Simulation summary

| formula | space group | case | lab value | functional | remark | calculated direct band gap [eV] |
|---|---|---|---|---|---|---|
| CuCrO2 | R-3m | - | smallest direct gap 3.24 eV (powder, 295 K, diffuse reflectance) | BEEF-vdW | - | 1.70 |
| La<sub>2</sub>Ti<sub>2</sub>O<sub>7</sub> (lanthanum dititanate) | P2<sub>1</sub> | - | optical gap 4.0 eV | DFT-LDA | - | 2.84 |
| Ba<sub>3</sub>NiTa<sub>2</sub>O<sub>9</sub> (barium nickel tantalate) | P-3m1 | - | - | HSE06+D3 | - | 5.12 |
| spinel Tm<sub>2</sub>CdS<sub>4</sub> | - | on the r2SCAN structure | band gap 2.4 eV (spinel) | LAK | 4f levels left out | 1.98 |
| monoclinic nickel diphosphide | C2/c | - | optical gap 0.73 eV (300 K, direct) | HSE06+D3 | D3 may have made this false | 1.25 |
| KAg<sub>2</sub>PS<sub>4</sub> | I-42m | - | - | r2SCAN0 | - | 3.79 |
| CsSnI<sub>3</sub> (cesium tin iodide) | Pnma | on the r2SCAN+rVV10 structure | - | G0W0 from PBE | it relaxed far from the starting structure | 1.41 |
| Be<sub>2</sub>SiO<sub>4</sub> (beryllium silicate) | R-3 | - | band gap 8.5 eV (single crystal, 300 K, estimate from VUV reflection and luminescence excitation spectra) | BLYP | - | 5.94 |
| Cs<sub>2</sub>ZnGe<sub>3</sub>S<sub>8</sub> | P2<sub>1</sub>/c | on the r2SCAN+rVV10 structure | - | r2SCAN0 | it relaxed far from the starting structure | 4.18 |
| K<sub>2</sub>CuGa<sub>3</sub>Se<sub>6</sub> | C2/c | on the r2SCAN+rVV10 structure | - | HSE06 with spin-orbit coupling | - | 2.31 |
| rocksalt strontium telluride | Fm-3m | on the r2SCAN+rVV10 structure | smallest direct gap 3.6 eV (optical spectroscopy) | HSE | - | 3.26 |
| marcasite-type osmium diphosphide | - | - | - | HSE | - | 1.84 |
| KY(TeO<sub>3</sub>)<sub>2</sub> | Pnma | on the r2SCAN structure | - | r2SCAN with spin-orbit coupling | - | 3.44 |
| Na<sub>2</sub>CdSnS<sub>4</sub> | C2 | on the r2SCAN+rVV10 structure | - | B3LYP | - | 3.24 |
| Mn<sub>2</sub>ZnAs<sub>2</sub> | P-3m1 | - | - | HSEsol | - | 1.30 |
| skutterudite cobalt triarsenide | - | - | band gap 0.18 eV (polycrystal, approximate, thermal activation, hot-pressed, Hall coefficient vs temperature) | OFR2 | - | 0.13 |
| Rb<sub>3</sub>Sb<sub>2</sub>Br<sub>9</sub> | P-3m1 | on the r2SCAN+rVV10 structure | optical gap 2.48 eV | QSGW with the vertex | - | 3.43 |
| SrHI<sub>3</sub>O<sub>9</sub> | P2<sub>1</sub>/c | on the r2SCAN structure | - | an optimally tuned hybrid with spin-orbit coupling | - | 5.53 |
| tetragonal barium tungstate | - | on the r2SCAN structure | - | evGW0 | - | 7.72 |
| TlSe-type thallium indium ditelluride | - | on the r2SCAN+rVV10 structure | - | PBE0 | - | 1.66 |
| PtSe<sub>2</sub> (platinum diselenide) | P-3m1 | - | - | LAK | - | 0.98 |
| InCl<sub>3</sub> (indium(III) chloride) | C2/m | - | - | HSE | - | 5.20 |
| columbite cobalt niobate | - | - | - | r2SCANh | - | 3.03 |
| orthorhombic potassium thioantimonate | - | - | - | r2SCANh | - | 3.40 |